Simulation summary

Formula, Space group, Theory, Remark, E_f [eV atom⁻¹], observed
CoRhCl6, R-3, r2SCAN meta-GGA, -, -0.7, -
EuNiSnGe2, I4mm, GGA-PBEsol, -, -0.5, -
Cu2CdSnTe4, Aem2, DFT-LDA, doubtful: it includes the strain energy of another functional's geometry, -0.1, -
dibismuth tritelluride, C2/m, vdW-DF2, -, -0.2, "Bi2Te3 (R-3m): formation enthalpy = -79.21 kJ/mol (powder, 298 K, EMF of concentration cells)"
Nb6Pd7, R-3m, GGA-PBEsol, -, -0.2, -
C17H10N5O8Te4, P-1, HSE06+D3(BJ), doubtful: it includes the strain energy of another functional's geometry, 0.0, -
Ca2Cu2BiSb, P-4m2, r²SCAN+SOC, -, -0.6, -
CaMn2As2, P4/nmm, SevenNet-0 (machine-learned potential), not the ground state, -0.5, -